We ran HSE06@PBE on trigonal Zn2SSe (P3m1, No. 156) and found that its theoretical band-gap energy is 2.62 eV.
We ran PBE+U on rhombohedral Cu2Co3MoO8 (R-3m, No. 166) and found that its formation energy per atom is -1.34 eV atom⁻¹.
When SnSi3O8 (P3m1) is calculated with r2SCAN, the hole eff. mass (directional harmonic avg.) is 2.172 mₑ.
When wolframite-type scandium orthotantalate (P2/c, No. 13) is calculated with PBEsol, the Debye temperature from elastic wave velocities is 482.5 K.
We ran AM05 on tetragonal PbCaTi2O6 (P4/mmm, No. 123) and found that its theoretical minimum direct energy gap is 2.018 eV.
When tetragonal HfZrGe2O8 (I-4, No. 82) (-1% axial strain in the [110] direction) is calculated with PBE, the c-axis lattice parameter is 10.67 Å, the density ρ is 7.079 g/cc, the average nearest-neighbor distance ⟨dNN⟩ is 1.848 Å, the shortest bond length from Hf to its first coordination sphere is 2.120 Å, the longest Hf bond length in the first coordination shell is 2.278 Å and the average transverse strain is 0.329 %.
We ran r2SCAN on beta-tungsten monoboride (at 20 GPa) and found that its lattice constant a is 3.111 Å, its lattice parameter b is 8.334 Å, its c-axis lattice parameter is 3.044 Å, its density ρ is 16.38 g/cc, its average nearest-neighbor distance ⟨dNN⟩ is 2.059 Å and its shortest bond length from B to its first coordination sphere is 1.833 Å. In the lab, WB (oC8, Cmcm) shows a = 3.19 Å (on the paper's own axes). In the lab, WB (β, Cmcm) at ambient pressure shows a density of 16 g/cm³.
We ran PBEsol on orthorhombic dibarium silicate (Pnma, No. 62) and found that its shear modulus (VRH average) is 33.66 GPa, its modulus of elasticity (Hill average) is 88.34 GPa, its Voigt-Reuss-Hill Poisson ratio ν_VRH is 0.312, its longitudinal wave velocity of the polycrystalline aggregate is 4.705 km/s and its vt (polycrystal) is 2.458 km/s.
When trigonal GaAl2B3N6 (P3m1, No. 156) (+4.5% [11-20]/[1-100] shear strain) is calculated with PBEsol, the conduction-band effective mass is 0.59 mₑ.
We ran r2SCAN on orthorhombic CsCu2Br3 (Cmcm, No. 63) (+1% axial strain in the [010] direction) and found that its volume is 29.5 A^3/atom. Experimentally, unstrained CsCu2Br3 (Cmcm) has a volume of 29.52 Å³/atom (diffraction).
When ZrS2 (Fd-3m) is calculated with SevenNet-0 (machine-learned potential), the volume is 23.9 A^3/atom.
When monoclinic Bi2RuAlO6 (C2/m, No. 12) is calculated with WC (remark: doubtful), the highest spin moment of any atom is 0.431 μ_B.